{"formula": "Co2GeWO7", "sg": "Cm", "xc": "DFT-PBE", "net spin moment [μB per atom]": 0.55}
{"formula": "EuZn₂Ge₂ (europium zinc germanide)", "sg": "P4/nmm, no. 129", "case": "+3% shear strain between [110] and [001]", "xc": "DFT-PBE", "net spin moment [μB per atom]": 1.38, "measured": "unstrained EuZn2Ge2 (I4/mmm): saturation moment per atom 1.32 μB (powder, in a saturating field, 2 K, magnetization at 5.5 T)"}
{"formula": "Ag₂FeGeTe₄", "sg": "I4̄2m, no. 121", "xc": "DFT-PBEsol", "remark": "not the ground state", "net spin moment [μB per atom]": 0.42}
{"formula": "FeCo₂Pd₄ intermetallic", "sg": "R3̄m, no. 166", "xc": "DFT-PBEsol", "net spin moment [μB per atom]": 1.13}